{"compound": "zinc blende cadmium(II) telluride", "space_group": "F4̄3m", "system": "under uniaxial strain of -1% in the [111] direction", "observed": "unstrained CdTe (F-43m): volume 34.01 Å³/atom (diffraction)", "method": "bond-order (force field)", "volume per atom [A^3/atom]": 33.9}
{"compound": "MoTaN₂", "space_group": "P3̄m1", "method": "r²SCAN", "volume per atom [A^3/atom]": 10.4}
{"compound": "Mn₄SrO₈", "space_group": "R3̄m", "method": "GGA-PBEsol", "volume per atom [A^3/atom]": 12.5}
{"compound": "ZnCd₄Se₄Te", "space_group": "R3m", "method": "Stillinger-Weber (force field)", "volume per atom [A^3/atom]": 27.7}
{"compound": "InS (indium(II) sulfide)", "space_group": "Pnma", "observed": "volume 23.28 Å³/atom (diffraction)", "method": "GGA-PBEsol", "volume per atom [A^3/atom]": 23.3}
{"compound": "IrRu", "space_group": "P6̄m2", "system": "under biaxial strain of -3% in the (0001) plane", "method": "rev-vdW-DF2", "volume per atom [A^3/atom]": 13.3}
{"compound": "Pt₃Co₃Fe₂", "space_group": "P4̄m2", "method": "GGA-PBEsol", "volume per atom [A^3/atom]": 12.6}
{"compound": "ordered Ge₀.₂₅Sn₀.₃₇₅Si₀.₃₇₅", "space_group": "R3m", "method": "GGA-PBEsol", "volume per atom [A^3/atom]": 25.9}
{"compound": "ordered Sn₀.₅Ge₀.₅O₂", "space_group": "Pmn2₁", "system": "under biaxial strain of -2.4% in the (001) plane", "method": "GGA-PBE", "volume per atom [A^3/atom]": 10.9}
{"compound": "Al₄PtRhMo₂", "space_group": "R3̄m", "system": "under 12 GPa", "method": "GGA-PBE", "volume per atom [A^3/atom]": 13.7}
{"compound": "Mg3ZnTe4", "space_group": "Cmmm", "method": "PET-OMAD-S (machine-learned potential)", "volume per atom [A^3/atom]": 25.0}
{"compound": "NiTaSi₂", "space_group": "I4/mmm", "system": "under 7.5 GPa", "method": "GGA-PBEsol", "volume per atom [A^3/atom]": 12.8}
{"compound": "double perovskite InAgCs₂F₆", "space_group": "Fm3̄m", "method": "GGA-PBEsol", "volume per atom [A^3/atom]": 18.3}
{"compound": "ordered Cd₀.₅Zn₀.₅Te", "space_group": "P3m1", "system": "under biaxial strain of -0.8% in the (0001) plane", "method": "MACE-MPA-0+D3(BJ) (machine-learned potential)", "volume per atom [A^3/atom]": 31.5}
{"compound": "ordered Ge₀.₂₅Si₀.₇₅O₂", "space_group": "C2/m", "system": "under biaxial strain of -0.5% in the (001) plane", "method": "rigid-ion Morse (force field)", "volume per atom [A^3/atom]": 8.6}
{"compound": "AlCuCoRu", "space_group": "F4̄3m", "method": "GGA-PBEsol", "volume per atom [A^3/atom]": 12.1}